Calculated properties

## AlSc2CSn (P4/mmm)
PET-OMAD-S (machine-learned potential) results
isotropic shear modulus μ (Hill approximation): 69.89 GPa
Hill-averaged Young's modulus: 171.4 GPa
c11: 213.8 GPa
c12: 33.08 GPa
c13: 60.94 GPa
c33: 202.3 GPa

## RhRu4Ni3 (P2/m)
DFT (PBEsol) results
bulk elastic modulus: 289 GPa

## Cs₄Li₂PBi (Amm2)
DFT (PBEsol) results
optical constant k at λ = 193 nm: 0.869

## Mg2ZnHgSSe3 (Pm)
r2SCAN meta-GGA results
cell volume per atom: 25.2 Å^3/atom

## Bi₅CN₄ (I4/m)
r2SCAN meta-GGA results
remark: doubtful: it relaxed to a cell whose proportions differ from the given one's by over 8%
cell volume per atom: 18.0 Å^3/atom

## RhCuF₆ (C2/m), C2/m atomic arrangement with 33% mixed pairs
r2SCAN+rVV10 results
largest local spin magnetic moment μ_spin: 1.038 Bohr magnetons
energy relative to the C2/m ordering with 100% unlike pairs: 19.02 meV per atom

## gallium ferrite (P6₃/mmc), parallel spins
HSE06 hybrid DFT results
calculated electronic band gap: 3.13 eV
observed: FeGaO3 (orthorhombic Pna21): band gap = 2.2 eV (powder, 300 K, UV-vis diffuse reflectance)

## Lu₂CN₂O₂ (P3̄m1)
PBEsol+SOC results
electron effective mass: 0.62 mₑ

## Fr₃CuAg₂As₂ (C2/m)
DFT (PBEsol) results
cell volume per atom: 32.0 Å^3/atom

## NiGeO₃ (R32)
DFT-LDA results
largest local spin magnetic moment μ_spin: 1.518 Bohr magnetons

## AlPGeS (P3m1), on the lattice of AlPSiS
PET-OMAD-S+D3(BJ) (machine-learned potential) results
bulk elastic modulus: 59 GPa

## HfTi₂Ga₄ (Immm), at p = 16 GPa
HSE06 hybrid DFT results
calculated electronic band gap: 0.00 eV

## CsCuSe (P63/mmc)
r2SCAN meta-GGA results
cell volume per atom: 28.5 Å^3/atom

## Pb₈S₅SeTe₂ (P2/m), +4.5% strain applied along the [001] axis
PET-MAD-S 1.6 (machine-learned potential) results
cell volume per atom: 29.5 Å^3/atom

## MgAg₂SiTe₄ (I4̄2m)
N12 results
formation enthalpy: -0.18 eV per atom

## Ag2Te3 (R-3m)
DFT-LDA results
near-Fermi-level density of states (DOS, window half-width ≈ 0.2 eV): 0.555 states/eV per atom

## MoTe2 (P21/m), at 0.5 GPa
r2SCAN+D3(BJ) results
largest Te–ligand distance in the first coordination shell: 2.818 angstrom
relative change in volume ΔV/V_0: -1.673 %

## ZnAlNSe (R3m)
MACE-MPA-0 (machine-learned potential) results
bulk elastic modulus: 101 GPa

## HgCd4S5 (I-4)
DFT (PBEsol) results
electron effective mass: 0.08 mₑ

## Li₂RaTiSe₄ (I4̄2m)
DFT (PBEsol) results
remark: without LO-TO splitting
highest optical phonon frequency at Γ: 332 cm⁻¹

## CsRbCd₂Bi₂ (P4mm)
r2SCAN meta-GGA results
near-Fermi-level density of states (DOS, window half-width ≈ 0.2 eV): 0.090 states/eV per atom
isotropic shear modulus μ (Hill approximation): 8.38 GPa
Hill-averaged Young's modulus: 21.66 GPa
c11: 36.84 GPa
c12: 9.72 GPa
c13: 11.16 GPa

## Ni₂AgSn (Amm2)
SevenNet-0 (machine-learned potential) results
remark: doubtful: it relaxed to a cell whose proportions differ from the given one's by over 8%
cell volume per atom: 15.3 Å^3/atom

## HfZrB₄ (P6/mmm), (101̄0) in-plane biaxial strain of -1%
OFR2 results
cell volume per atom: 9.9 Å^3/atom

## Hf₂Zr₂O (P4/mmm)
SCAN results
near-Fermi-level density of states (DOS, window half-width ≈ 0.2 eV): 0.708 states/eV per atom